Simulation summary

Cu3NbSe3S (space group R3m) by PBEsol => formation energy -0.53 eV/atom
Ga₅As₃Sb₂ (space group #160), +1.2% (112̄0) biaxial strain by PET-OMat-S (machine-learned potential) => V/N 26.7 Å³ per atom
GeTiO₄ (space group #65) by PBE => cell parameter a 6.476 Å, b-axis lattice constant 6.504 Å, lattice constant c 2.917 Å, density 4.988 g/cm³, mean distance to the closest neighbouring atom 1.928 Å
HfMo2 (space group Fd-3m) by MACE-MPA-0 (machine-learned potential) => formation energy -0.18 eV/atom [measured: formation enthalpy = -19.2 kJ/mol (powder, high-temperature direct synthesis calorimetry)]
Sr₆CGeO₂ (space group #44) by MACE-MPA-0 (machine-learned potential) => softest optical mode frequency at q = 0 (negative if unstable) -35.07 1/cm
Y2ScAlO6 (space group P4/mmm), on the lattice of Bi2ScAlO6 by PBE (remark: doubtful) => reciprocal of the direction-averaged inverse hole effective mass 1.084 mₑ
Cd₄Zn₂SSe₅ (space group #156) by MACE-MPA-0 (machine-learned potential) => bulk elastic modulus 46 GPa
ZrHf₂TiS₈ (space group #21), ε_[001] = +2%, uniaxial by LDA => V/N 20.7 Å³ per atom